First-principles data

Q: What does r2SCAN meta-GGA give for BaMg2LaFe (P4/mmm)?
A: The volume per atom is 28.7 Å^3/atom.

Task: estimate the HSE06 hybrid DFT result for In3GaAl2As6 (Cm) (+2.4% biaxial strain in the (001) plane, other dimensions held).
Answer: nearest-neighbor distance averaged over all atoms 2.537 Å, d_min(Ga–first shell) 2.495 Å and longest center-to-vertex distance in the Ga coordination polyhedron 2.543 Å

Task: estimate the HSE06 hybrid DFT result for InGa3Al4As8 (C2) (at 3 GPa).
Answer: volume per atom 22.6 Å^3/atom

Task: estimate the MACE-MPA-0 (machine-learned potential) result for Co3Ni3Cu (Cm).
Answer: volume per atom 11.1 Å^3/atom

Task: estimate the DFT (PBEsol) result for copper(I) ferrite (CuFeO2) (C2/m) (+2.4% biaxial strain in the (001) plane).
Answer: cell length a 5.410 Å, cell parameter along the b axis 2.979 Å, c 5.899 Å, calculated density 5.558 g/cm^3, nearest-neighbor distance averaged over all atoms 1.857 Å and d_min(O–first shell) 1.810 Å
Experimentally, CuFeO2 (C2/m) has b = 3.04 Å (4 K, neutron powder diffraction, on the paper's own axes). Experimentally, unstrained CuFeO2 (delafossite, R-3m) has a density of 5.41 g/cm³.

Q: What does HISS give for Mn2Te (Cmcm) (remark: not the ground state)?
A: The calculated E_g is 0.00 eV.

Task: estimate the HSEsol result for germanium diphosphide (GeP2) (Pa-3).
Answer: DOS near E_F (about ±0.4 eV) 0.184 states/eV per atom

Task: estimate the MN15-L result for SrTlO6Cl (P312).
Answer: calculated lowest direct band-gap energy E_dir 1.816 eV